DFT results

* ordered MgGeAs1.5P0.5 (C2, No. 5): PBE volume 25 Å³/atom
* InY3P4 (Pm-3m, No. 221): PBEsol volume 22 Å³/atom
* Hg2MgS2Se (P3m1, No. 156): PET-OMAD-S (machine-learned potential) volume 25 Å³/atom
* BaZn2P2 (I4/mmm): PET-OMat-S (machine-learned potential) volume 22 Å³/atom; vs observed: volume 21.37 Å³/atom (diffraction)